DFT results

[PET-OMat-S (machine-learned potential)] tetragonal Pd₅TlAs (#123) (remark: without LO-TO splitting): highest phonon wavenumber at q = 0 (without LO–TO splitting) = 222 cm⁻¹
[DFT-LDA] orthorhombic Mg₂SO (#65), shear strain of +5.4% between the [010] and [100] directions (remark: without LO-TO splitting): highest phonon wavenumber at q = 0 (without LO–TO splitting) = 556 cm⁻¹
[PET-OMat-S (machine-learned potential)] Pt3Ni2In (P4/mmm) (remark: without LO-TO splitting): highest phonon wavenumber at q = 0 (without LO–TO splitting) = 209 cm⁻¹
[HSE06 hybrid DFT] tetragonal CuHf₂ZrN (#123) (remark: without LO-TO splitting): highest phonon wavenumber at q = 0 (without LO–TO splitting) = 625 cm⁻¹
[r2SCAN meta-GGA] monoclinic WScMgCaO₆ (#8) (remark: without LO-TO splitting): highest phonon wavenumber at q = 0 (without LO–TO splitting) = 789 cm⁻¹
[HSE06 hybrid DFT] monoclinic CdCa₄SrS₆ (#12), fixed SrCa₄CdSe₆ cell (remark: without LO-TO splitting): highest phonon wavenumber at q = 0 (without LO–TO splitting) = 235 cm⁻¹
[DFT (PBEsol)] burnt lime (CaO), pressurized to 12 GPa (remark: without LO-TO splitting): highest phonon wavenumber at q = 0 (without LO–TO splitting) = 338 cm⁻¹; vs experiment: CaO (Fm-3m) at ambient pressure: highest zone-centre phonon 311 cm⁻¹
[MACE-MPA-0 (machine-learned potential)] tetragonal CoPtNi₂ (#123) (remark: without LO-TO splitting): highest phonon wavenumber at q = 0 (without LO–TO splitting) = 226 cm⁻¹